Q: What does r2SCAN+U give for the zinc nickel oxide ZnNi₃O₄ (R3̄m)?
A: The largest atom-resolved magnetic moment is 1.67 μ_B, the magnetization is 0.00 T and the energetic preference for ferromagnetism over the lowest-lying alternative ordering is -75 meV per magnetic atom.

Task: estimate the r²SCAN result for Zn₂NiMnHfGe₄ (Cm) (remark: the magnetic order is undecided).
Answer: largest atom-resolved magnetic moment 3.46 μ_B, magnetization 0.24 T, absolute DOS spin polarization at E_F 16 % and energetic preference for ferromagnetism over the lowest-lying alternative ordering 1 meV per magnetic atom

Q: What does r²SCAN give for intermetallic Ni₃Pd₅Ag (I4mm)?
A: The largest atom-resolved magnetic moment is 1.11 μ_B, the magnetization is 0.36 T, the absolute DOS spin polarization at E_F is 54 % and the energetic preference for ferromagnetism over the lowest-lying alternative ordering is 5 meV per magnetic atom.

Q: What does r²SCAN give for the cobalt palladium telluride Co₃Pd₉Te₈ (C2)?
A: The largest atom-resolved magnetic moment is 1.77 μ_B, the magnetization is 0.03 T, the absolute DOS spin polarization at E_F is 5 % and the energetic preference for ferromagnetism over the lowest-lying alternative ordering is -25 meV per magnetic atom.

Task: estimate the r²SCAN result for intermetallic LiFe₃Pd₄Al₈ (R3̄m).
Answer: largest atom-resolved magnetic moment 1.96 μ_B, magnetization 0.00 T, absolute DOS spin polarization at E_F 0.00 % and energetic preference for ferromagnetism over the lowest-lying alternative ordering -96 meV per magnetic atom

Task: estimate the r²SCAN result for Sc4Si3 (Pnma).
Answer: largest atom-resolved magnetic moment 0.25 μ_B, magnetization 0.12 T, absolute DOS spin polarization at E_F 38 % and energetic preference for ferromagnetism over the lowest-lying alternative ordering 4 meV per magnetic atom

Task: estimate the r²SCAN result for M'-type TaGdO₄.
Answer: largest atom-resolved magnetic moment 6.87 μ_B, magnetization 0.00 T and energetic preference for ferromagnetism over the lowest-lying alternative ordering -1 meV per magnetic atom
Experimentally, TaGdO4 (C2/c) has a saturation moment per atom of 1.147 μB (powder, saturating magnetisation at 2 K and 9 T).

Task: estimate the r²SCAN result for the calcium iron oxide Ca₃FeO₅ (P6₃/mmc) (remark: the magnetic order is undecided).
Answer: largest atom-resolved magnetic moment 2.88 μ_B and magnetization 0.00 T

Task: estimate the r2SCAN+U result for the iron titanium oxide Fe₈Ti₃O₁₆ (I4̄2d).
Answer: largest atom-resolved magnetic moment 3.85 μ_B, magnetization 0.00 T and energetic preference for ferromagnetism over the lowest-lying alternative ordering -44 meV per magnetic atom

Q: What does r²SCAN give for intermetallic Fe₇Co₈Sn (R3̄m)?
A: The largest atom-resolved magnetic moment is 3.14 μ_B, the magnetization is 2.15 T, the absolute DOS spin polarization at E_F is 14 % and the energetic preference for ferromagnetism over the lowest-lying alternative ordering is 19 meV per magnetic atom.

Q: What does r2SCAN+rVV10 give for Ru2WO7 (P21)?
A: The largest atom-resolved magnetic moment is 0.91 μ_B and the magnetization is 0.00 T.

Task: estimate the r2SCAN+U result for the nickel chromium oxide NiCr₃O₆ (R3̄m) (remark: the magnetic order is undecided).
Answer: largest atom-resolved magnetic moment 2.35 μ_B, magnetization 0.66 T, absolute DOS spin polarization at E_F 100 % and energetic preference for ferromagnetism over the lowest-lying alternative ordering -3 meV per magnetic atom

Q: What does r2SCAN+rVV10 give for the zirconium tungsten selenide ZrWSe₄ (P3) (remark: the magnetic order is undecided)?
A: The largest atom-resolved magnetic moment is 0.07 μ_B, the magnetization is 0.01 T, the absolute DOS spin polarization at E_F is 27 % and the energetic preference for ferromagnetism over the lowest-lying alternative ordering is 0.0 meV per magnetic atom.

Q: What does r²SCAN give for the niobium indium silicide Nb₃In₆Si (P4̄2₁m) (remark: the magnetic order is undecided)?
A: The largest atom-resolved magnetic moment is 0.06 μ_B, the magnetization is 0.00 T, the absolute DOS spin polarization at E_F is 2 % and the energetic preference for ferromagnetism over the lowest-lying alternative ordering is 0.0 meV per magnetic atom.

Q: What does r2SCAN+rVV10 give for CuAg₂SbO₄ (P1̄)?
A: The largest atom-resolved magnetic moment is 0.25 μ_B, the magnetization is 0.07 T, the absolute DOS spin polarization at E_F is 99 % and the energetic preference for ferromagnetism over the lowest-lying alternative ordering is 11 meV per magnetic atom.

Q: What does r²SCAN give for SrRh2Ge4 (P4/mmm) (remark: the magnetic order is undecided)?
A: The largest atom-resolved magnetic moment is 0.54 μ_B, the magnetization is 0.00 T, the absolute DOS spin polarization at E_F is 0.00 % and the energetic preference for ferromagnetism over the lowest-lying alternative ordering is -3 meV per magnetic atom.

Q: What does r²SCAN give for the manganese copper aluminum germanide Mn₃CuAl₂Ge₂ (P4̄m2)?
A: The largest atom-resolved magnetic moment is 3.28 μ_B, the magnetization is 0.37 T, the absolute DOS spin polarization at E_F is 12 % and the energetic preference for ferromagnetism over the lowest-lying alternative ordering is -144 meV per magnetic atom.

Task: estimate the r²SCAN result for the lanthanum niobium oxide LaNbO₃ (P4/mbm).
Answer: largest atom-resolved magnetic moment 0.48 μ_B, magnetization 0.00 T, absolute DOS spin polarization at E_F 0.00 % and energetic preference for ferromagnetism over the lowest-lying alternative ordering -26 meV per magnetic atom

Task: estimate the r²SCAN result for TcAu2Tl5 (I4/mcm).
Answer: largest atom-resolved magnetic moment 2.05 μ_B, magnetization 0.13 T, absolute DOS spin polarization at E_F 17 % and energetic preference for ferromagnetism over the lowest-lying alternative ordering 31 meV per magnetic atom

Task: estimate the r2SCAN+rVV10 result for the ruthenium tungsten oxide RuWO₅ (C2/m) (remark: the magnetic order is undecided).
Answer: largest atom-resolved magnetic moment 0.96 μ_B, magnetization 0.04 T and absolute DOS spin polarization at E_F 48 %

Q: What does r²SCAN give for the gadolinium magnesium oxide Gd₂MgO₄ (P3̄m1)?
A: The largest atom-resolved magnetic moment is 6.83 μ_B, the magnetization is 0.00 T and the energetic preference for ferromagnetism over the lowest-lying alternative ordering is -5 meV per magnetic atom.

Q: What does r2SCAN+U+rVV10 give for the yttrium cobalt titanium iodide YCoTiI₇ (C2)?
A: The largest atom-resolved magnetic moment is 2.56 μ_B, the magnetization is 0.00 T and the energetic preference for ferromagnetism over the lowest-lying alternative ordering is -14 meV per magnetic atom.

Q: What does r²SCAN give for intermetallic Ti₁₅CrGa₈ (P6̄m2)?
A: The largest atom-resolved magnetic moment is 2.99 μ_B, the magnetization is 0.05 T, the absolute DOS spin polarization at E_F is 8 % and the energetic preference for ferromagnetism over the lowest-lying alternative ordering is 99 meV per magnetic atom.

Q: What does r²SCAN give for MnCo2Ru2B (P63/mmc)?
A: The largest atom-resolved magnetic moment is 3.24 μ_B, the magnetization is 0.00 T, the absolute DOS spin polarization at E_F is 0.00 % and the energetic preference for ferromagnetism over the lowest-lying alternative ordering is -46 meV per magnetic atom.

Q: What does r2SCANh give for Mn2BO4 (Pnma)?
A: The largest atom-resolved magnetic moment is 4.22 μ_B, the magnetization is 0.00 T and the energetic preference for ferromagnetism over the lowest-lying alternative ordering is -15 meV per magnetic atom.

Task: estimate the r²SCAN result for FeIr2B (P63/mmc).
Answer: largest atom-resolved magnetic moment 3.25 μ_B, magnetization 0.84 T, absolute DOS spin polarization at E_F 40 % and energetic preference for ferromagnetism over the lowest-lying alternative ordering 71 meV per magnetic atom

Task: estimate the r2SCAN+rVV10 result for FeP₃N₆ (P1̄).
Answer: largest atom-resolved magnetic moment 3.61 μ_B, magnetization 0.00 T and energetic preference for ferromagnetism over the lowest-lying alternative ordering -61 meV per magnetic atom

Task: estimate the r²SCAN result for Cr5Sn2S6 (P-3m1).
Answer: largest atom-resolved magnetic moment 3.20 μ_B, magnetization 0.13 T, absolute DOS spin polarization at E_F 13 % and energetic preference for ferromagnetism over the lowest-lying alternative ordering -156 meV per magnetic atom

Q: What does r2SCAN+rVV10 give for the bismuth ruthenium tantalum oxide BiRuTaO₇ (P1) (remark: the magnetic order is undecided)?
A: The largest atom-resolved magnetic moment is 1.24 μ_B, the magnetization is 0.03 T and the absolute DOS spin polarization at E_F is 59 %.

Task: estimate the r2SCAN+U result for the nickel titanium oxide Ni₆TiO₈ (Fm3̄m).
Answer: largest atom-resolved magnetic moment 1.67 μ_B, magnetization 0.00 T and energetic preference for ferromagnetism over the lowest-lying alternative ordering -101.4 meV per magnetic atom

Q: What does r²SCAN give for the sodium titanium niobium telluride Na₂Ti₂NbTe₅ (Pmm2)?
A: The largest atom-resolved magnetic moment is 1.15 μ_B and the energetic preference for ferromagnetism over the lowest-lying alternative ordering is -14 meV per magnetic atom.

Task: estimate the r2SCAN+rVV10 result for the bismuth iridium oxide BiIr₂O₇ (P4₁22) (remark: the magnetic order is undecided).
Answer: largest atom-resolved magnetic moment 0.34 μ_B, magnetization 0.05 T, absolute DOS spin polarization at E_F 1 % and energetic preference for ferromagnetism over the lowest-lying alternative ordering -2 meV per magnetic atom